Benchmark for β-Mn3Al9Si

### Lattice constant c
| source | value | notes |
|---|---|---|
| experiment | 7.772 Å | β, hexagonal |
| experiment | 7.745 Å | - |
| experiment | 7.72 Å | E9c, Al10Mn3 type |
| PBE | 7.648 Å | calculated |
| r2SCAN | 7.693 Å | calculated |

### Lattice constant a
| source | value | notes |
|---|---|---|
| experiment | 7.513 Å | - |
| PBE | 7.476 Å | calculated |
| r2SCAN | 7.459 Å | calculated |